Crystal; Space group; System; observed; Functional; Remark; Result
CaZn2; Imma; at 3 GPa; -; DFT-r2SCAN; -; density of states within about 0.2 eV of the Fermi level 0.453 states/eV per atom
Ag2Cu2PF; P4mm; at 10 GPa; -; SevenNet-l3i5 (machine-learned potential); -; volume 13.4 Å³ per atom
Pb4SSeTe2; C2/m; -1.5% uniaxial strain along [100]; -; rev-vdW-DF2; -; volume 32.3 Å³ per atom
Rb2LiFeF6; #164; -; -; DFT-PBEsol; -; magnetic moment 0.50 μB per atom
cubic strontium titanium oxide; #221; at 6 GPa; "SrTiO3 (cubic perovskite, Pm-3m) at ambient pressure: a = 3.905 Å (single crystal, XRD); SrTiO3 (perovskite, Pm-3m) at ambient pressure: density 5.12 g/cm³ (from unit-cell volume)"; DFT-PBEsol; -; "lattice constant a 3.857 Å; density 5.311 g/cm³; mean distance to the nearest neighbour 2.088 Å; shortest distance from Ti to its first shell of neighbours 1.928 Å; longest distance from Ti to its first shell of neighbours 1.928 Å; change in volume -2.985 %"
Ti6AlSiC4; P-6m2; +3% biaxial strain in the (0001) plane; -; DFT-PBEsol; -; "density of states within about 0.4 eV of the Fermi level 0.309 states/eV per atom; energy relative to the unstrained cell 26.17 meV/atom; mean in-plane stress, positive in tension 11.32 GPa"
InAuS3; #15; +2.4% biaxial strain in the (100) plane; -; DFT-PBEsol; -; electron effective mass 0.73 electron masses
ordered Mg0.4Cd0.4Hg0.2Te; #156; -; -; PET-OMat-S (machine-learned potential); without LO-TO splitting; highest zone-center phonon 257 cm⁻¹
zinc(II) chloride; #58; -; -; DFT-PBEsol; without LO-TO splitting; highest zone-center phonon 300 cm⁻¹
delta′-NbN; P63/mmc; -; volume 10.55 Å³/atom (diffraction); DFT-PBEsol; -; volume 10.4 Å³ per atom
ordered In0.8Ga0.2Sb; #8; -; -; SevenNet-l3i5 (machine-learned potential); -; volume 35.2 Å³ per atom
La2NiZnO6; #148; +1.5% uniaxial strain along [0001]; -; DFT-HSE06; -; calculated smallest direct gap 2.596 eV
GeS; -; sheet, +1% biaxial strain in its plane; -; DFT-r2SCAN; -; ionization energy 5.39 eV
InGaNAs; #156; -1% biaxial strain in the (11-20) plane; -; DFT-PBEsol; -; "density of states within about 0.2 eV of the Fermi level 0.099 states/eV per atom; energy relative to the unstrained cell 2.214 meV/atom; mean in-plane stress, positive in tension -1.653 GPa"
GeSi2O6; #21; +1.5% uniaxial strain along [001]; -; rigid-ion Morse (force field); -; "energy relative to the unstrained cell 0.926 meV/atom; uniaxial stress, positive in tension 1.363 GPa"
Pb3HfSn2O9; P4/mmm; -; -; DFT-PBE; -; formation energy -1.76 eV per atom
CoNiIn; #156; +2% biaxial strain in the (0001) plane; -; DFT (LDA); -; "density of states within about 0.2 eV of the Fermi level 1.183 states/eV per atom; spin polarisation near the Fermi level -49.93 %; largest spin moment on one atom 1.023 μB"
Nb3VC3Si; #156; -; -; DFT-r2SCAN; -; density of states within about 0.4 eV of the Fermi level 0.474 states/eV per atom
Ge3C; P63mc; -; -; DFT-PBEsol; -; lowest optical phonon at the zone centre (negative if imaginary) 49.09 cm⁻¹
Ta2Nb3C5; P-6m2; -; -; optB86b-vdW; doubtful: it includes the strain energy of another functional's geometry; formation energy -0.25 eV per atom
GaAlO3; #148; +1.6% biaxial strain in the (0001) plane, other dimensions held; GaAlO3 (alloy, R-3c): band gap 6.45 eV (film, XPS energy-loss onset); DFT-PBEsol; -; calculated band gap 3.32 eV
rhombohedral perovskite lanthanum aluminum oxide; -; +3% biaxial strain in the (0001) plane; -; PET-OMat-S+D3(BJ) (machine-learned potential); -; lowest optical phonon at the zone centre (negative if imaginary) 76.37 cm⁻¹
ordered AlTe0.25Se0.5S0.25; #8; -; -; revPBE; -; density of states within about 0.2 eV of the Fermi level 0.046 states/eV per atom
InAl2Sb3; #119; -; -; LAK; -; calculated band gap 1.48 eV